First-principles data

Crystal, Space group, System, observed, Theory, Remark, Calculated bandgap [eV]
orthorhombic LaPtPd2Ga2, Cmmm, -, -, HSE, -, 0.00
rhombohedral Zn3In2Se6, R3, "uniaxially strained by +2.25% along [11-20], zero transverse strain", -, r²SCAN, -, 1.34
monoclinic Pd3In4, C2/m, lattice parameters set to Au3In4 values, -, DFT-LDA, -, 0.00
tetragonal Nb5Au3, P4/mmm, -, -, GGA-PBEsol, -, 0.00
monoclinic Ta7Cr, C2/m, -, -, r²SCAN, -, 0.00
Rb2CaPbBr6, Fm-3m, on the lattice of Cs2CaPbBr6, -, B3LYP, -, 4.98
tetragonal In4SbSe3, I4/mmm, "+1% equibiaxial strain in (001), other strain components zero", -, MS-PBEl, -, 0.00
rhombohedral La2CdPtO6, R-3, +1.2% [1-100] uniaxial strain, -, GW (G₀W₀@r²SCAN), -, 3.41
NaTbO2, I41/amd, -, -, r²SCAN, -, 1.32
monoclinic In4HgS3, P2/c, -, -, HSE, -, 0.00
MgCdGe, F-43m, +0.75% uniaxial strain along [111], -, HSE, -, 0.00
monoclinic C2N4O4S3, C2/c, at 4.5 gigapascals, -, GLLB-SC, -, 2.29
AgSbSe, Pnma, +0.8% uniaxial strain along [001], -, B3LYP, "doubtful: the run may have ended in a false, metastable or unconverged electronic or spin state", 0.26
CTe2, P42/mnm, -, -, GW (G₀W₀@r²SCAN), -, 1.89
rhombohedral COS (carbonyl sulfide), R3m, -1% (10-10) biaxial strain, -, TASK, -, 6.03
hafnon (hafnium silicate), -, -1% (001) biaxial strain, unstrained HfSiO4 (amorphous): band gap = 6.0 eV, HSE, -, 7.32
tetragonal GeBr4 (germanium tetrabromide), I-42m, at 4.5 gigapascals, -, RS-DDH, -, 4.38
monoclinic In3AsS3, Cm, -, -, vdW-DF-cx, -, 0.25
Mn2O3, R-3, -, "Mn2O3 (ζ, perovskite, P-1): band gap = 0.45 eV (direct)", PBEsol+DMFT, -, 0.00
monoclinic YPtSiGe, Cm, -, -, SCAN+rVV10, -, 0.00
monoclinic SiSSe, P2, lattice parameters set to GeSSe values, -, DFT-LDA, -, 0.40
orthorhombic Cu2GaMnSe4, Ama2, -, -, HSE, not the ground state, 0.00
orthorhombic VPd2Au, Cmcm, -, -, HISS, not the ground state, 0.00
tetragonal Ca5Ga4Sn, P4/mmm, -, -, GGA-PBEsol, -, 0.00
Ti2WAl2, C2/m, -1.2% biaxial strain in the (001) plane, -, HSEsol, -, 0.00
trigonal Sn7Ge4Si, P3m1, -, -, HSE, -, 0.00
α-tin monoselenide, Pnma, -, "band gap = 0.98 eV (orthorhombic layered, 80 K, optical absorption)", r²SCANh, -, 1.27
orthorhombic Co4Pd3Ir, Immm, -, -, SCAN+rVV10, -, 0.00
monoclinic C2H9N4O4As, Cc, -, -, DD-r²SCANH, -, 8.67
monoclinic Cd3Zn2Te5, Cm, -1.6% (100) biaxial strain, "Zn0.40Cd0.60Te (alloy, F-43m): band gap = 1.84 eV (film, 4.5 K, exciton photoluminescence plus binding energy)", HSE, "doubtful: the k-mesh, or the interpolation on it, may be too coarse", 1.72
C2H4N2NiO4, P21/c, -, -, HSE, not the ground state, 4.92
monoclinic Hf2Te3SCl4, Cm, -, -, HSE06+D3, -, 1.45